Simulation summary

When Be3Se4Zn (No. 215) (external pressure of 8 GPa) is calculated with DFT (PBEsol), the static dielectric constant is 8.0. When Al2LaMg (No. 123) is calculated with DFT (PBEsol), the volume is 23.0 Å³/atom. When CaRu2SiP (I4mm) is calculated with DFT (PBEsol), the bulk modulus is 136 GPa. When AgCLu2Ru (No. 123) is calculated with LAK, the formation energy is -0.40 eV/atom. When AlNb2V3 (No. 166) ((11-20) plane strained biaxially by -2.4%) is calculated with HSE12s, the calculated band gap is 0.00 eV. We ran HSE12s on AlLaPd2 (No. 166) (remark: without LO-TO splitting) and found that its highest zone-center phonon frequency is 273 cm-1. When AgCdCuGeS4 (No. 82) is calculated with HSE06 hybrid DFT, the calculated smallest direct gap is 1.552 eV and the hole mass (harmonic mean over directions) is 0.443 m_e. When BaAlGaTe4 (P-42m) is calculated with DFT (PBEsol) (remark: doubtful), the mean electronic relative permittivity is 8.258 and the long-wavelength refractive index (mean over directions) is 2.874. When Ag2CuS4Sn (No. 42) is calculated with HSE06 hybrid DFT, the calculated band gap is 0.00 eV. We ran r2SCAN meta-GGA on Cd2Se7Zn5 (No. 160) and found that its volume is 24.4 Å³/atom. We ran SCAN on D022 Pd3Ta and found that its formation energy is -0.51 eV/atom. Experimentally, it has a formation enthalpy of -144.4 kJ/mol (direct synthesis calorimetry at 1473 K). We ran DFT (PBEsol) on As6Cu2Ge3Pb (No. 1) and found that its volume is 23.0 Å³/atom. We ran rVV10 on HgNO2 (No. 14) and found that its lowest optical phonon at the zone centre (negative if imaginary) is 25.46 cm⁻¹. We ran DFT (PBEsol) on Ca2PdIn (P4/mmm) and found that its bulk modulus is 48 GPa. When macedonite (O3PbTi) (shear strain of +1.5% between the [001] and [100] directions) is calculated with revTPSS, the calculated smallest direct gap is 2.870 eV. When HgMn3STe3 (No. 5) is calculated with DFT (PBEsol), the bulk modulus is 42 GPa. We ran DFT (PBEsol) on LiMg2Se4Tl (No. 8) and found that its hole mass (harmonic mean over directions) is 0.349 m_e, its shear modulus (Hill average) is 13.10 GPa, its Young's modulus (Hill average) is 35.23 GPa, its Poisson's ratio (Hill average) is 0.345 and its longitudinal speed of sound in a polycrystal is 3.499 km/s. When zinc-blende MgSe (F-43m) (+2.4% biaxial strain in the (111) plane, other dimensions held) is calculated with r2SCAN meta-GGA, the energy relative to the unstrained cell is 10.53 meV/atom and the mean in-plane stress, positive in tension is 2.592 GPa. We ran PET-OMat-S (machine-learned potential) on CrFeNb6V4 (No. 12) and found that its bulk modulus is 177 GPa. We ran HSE06+BSE on GeLu4O14Si3 (No. 6) (remark: doubtful) and found that its binding energy of the lowest direct exciton is 0.955 eV and its refractive index at 589 nm with excitons is 1.826. When LaCo2Ga2 (I4/mmm) is calculated with HSE06 hybrid DFT, the calculated band gap is 0.00 eV. When CdP8Zn3 (No. 1) is calculated with SevenNet-0 (machine-learned potential), the bulk modulus is 48 GPa. We ran DFT (PBEsol) on CoNi2Pt6Zn3 (No. 12) and found that its density of states within about 0.4 eV of the Fermi level is 0.834 states/eV per atom, its spin polarisation near the Fermi level is -33.26 %, its shear modulus (Hill average) is 85.77 GPa, its Young's modulus (Hill average) is 228.0 GPa, its largest spin moment on one atom is 1.891 μB and its Poisson's ratio (Hill average) is 0.329. When Cu3Ga2InTe6 (No. 8) is calculated with DFT (PBEsol), the density is 6.044 g/cm³, the mean distance to the nearest neighbour is 2.571 Å, the lattice constant a is 7.404 Å, the lattice constant b is 12.87 Å, the lattice constant c is 7.402 Å and the β of the conventional cell is 109.5 °. We ran PET-MAD-S 1.6 (machine-learned potential) on AsGa3InSb3 (No. 156) and found that its lowest optical phonon at the zone centre (negative if imaginary) is 32.19 cm⁻¹. When BaCdSe2 (No. 194) is calculated with DFT (PBEsol), the volume is 27.7 Å³/atom. When Ni5Sc (No. 65) is calculated with HISS, the net magnetic moment is 0.52 μB/atom. When Hg5SSe2Te2 (R3m) is calculated with DFT (PBEsol) (remark: doubtful), the mean lattice thermal conductivity at 300 K is 0.633 W/(m K), the lattice thermal conductivity across the c axis at 300 K is 0.681 W/(m K), the lattice thermal conductivity along the c axis at 300 K is 0.537 W/(m K) and the mean lattice thermal conductivity at 300 K with a single isotope of each element is 0.634 W/(m K). When HgMg3Se3Te (No. 160) is calculated with HSE06 hybrid DFT (remark: doubtful: it includes the strain energy of another functional's geometry), the energy of mixing from HgMg3Se4 and HgMg3Te4 in the P-43m structure is 13.90 meV/atom. When Al2O6W (No. 162) ((0001) plane strained biaxially by -1.2%) is calculated with r2SCAN meta-GGA, the static dielectric constant is 22.6. We ran HSE06 hybrid DFT on Br5ITl2Zr (No. 107) and found that its volume is 38.0 Å³/atom. We ran evGW0@PBEsol on BaC4Mg3N8 (No. 166) and found that its calculated band gap is 4.82 eV.